Formula & Symmetry & Case & Theory & Remark & Result & expt. \\
\hline
TiCo₄Al₃ & I4/mmm, tetragonal & under 9 GPa & GAM & - & net spin moment 0.2 μB per atom & - \\
Fe₅Ni₂ & C2/m, monoclinic & - & r²SCAN & doubtful: it includes the strain energy of another functional's geometry & E_f 0.0 eV/atom & - \\
Ti₂Mn₃Au & P6₃/mmc, hexagonal & - & PBEsol & - & E_f -0.2 eV/atom & - \\
Pb₃Hg₂Se₂Te₃ & R3m, rhombohedral & - & HSE06 & - & computed E_g^dir 0.825 eV & - \\
α-molybdenum diboride & P6/mmm, hexagonal & uniaxially strained by +0.5% along [11̄00] & HISS & - & electronic density of states near the Fermi level (within about 0.2 eV) 0.389 states/eV per atom; mean Fermi velocity ⟨v_F⟩ 8.038 10⁵ m/s; E_strain 0.286 meV per atom; σ (uniaxial, tension positive) 2.218 GPa & - \\
ZrO2 & Pca21 & +1.5% shear strain between [010] and [100] & mBJ & - & computed energy gap 4.8 eV & unstrained ZrO2 (phase not stated): band gap 5.8 eV (indirect) \\
C₆H₁₁I₃N₂O & P2₁/c, monoclinic & under 2 GPa & SOGGA & - & ε_∞ (isotropic average) 4.433; direction-averaged n(0) 2.106 & - \\
ordered Cd₀.₂₅Hg₀.₇₅Te & I4̄2m, tetragonal & under biaxial strain of -1% in the (100) plane & HSE06 & - & computed E_g^dir 0.293 eV; E_strain 1.147 meV per atom; mean in-plane stress σ_∥ (positive = tensile) -0.488 GPa & - \\
Cd₄HgZnSe₆ & P3m1, trigonal & - & PBEsol & - & second-order elastic constant C44 13.51 GPa; polycrystalline Poisson's ratio ν (Hill average) 0.366; isotropic aggregate V_P 3.517 km/s; polycrystalline transverse sound velocity 1.619 km/s; Debye temperature from elastic wave velocities 180.5 K & - \\
MnCu₁₄Ge & P4/mmm, tetragonal & - & PBEsol & - & polycrystalline transverse sound velocity 2.358 km/s; Debye temperature from elastic wave velocities 348.1 K & - \\
ScAsS2 & C2/c & - & PET-OMAD-S (machine-learned potential) & - & volume 21 Å³ per atom & - \\
ScAlSi₂ & P3̄m1, trigonal & - & PBEsol & - & minimum optical phonon frequency ω_min at the Γ point (imaginary modes negative) 113.4 cm-1 & - \\
NpBr₃ (neptunium(III) bromide) & P6₃/m, hexagonal & under biaxial strain of +2.4% in the (0001) plane & PBEsol & - & unit cell dimension a 7.974 Å; length of lattice vector c 4.239 Å; calculated density 6.782 g/cm3; average nearest-neighbor distance ⟨d_NN⟩ 2.985 Å; shortest Br–X distance (X in the first shell) 2.985 Å; longest Br–X distance (X = first-shell neighbor) 3.640 Å & unstrained NpBr3 (P63/m): a = 7.917, c = 4.382 Å (diffraction); unstrained NpBr3 (α, hexagonal, P63/m): density 6.62 g/cm³ \\
V₇Ir & Im3̄m, cubic & - & BEEF-vdW & - & E_f -0.3 eV/atom & - \\
TlPdF3 & Pm-3m & - & BLYP & - & volume 17 Å³ per atom & - \\
Ir₇Ni₃ & C2/m, monoclinic & - & SevenNet-0 (machine-learned potential) & - & volume 14 Å³ per atom & - \\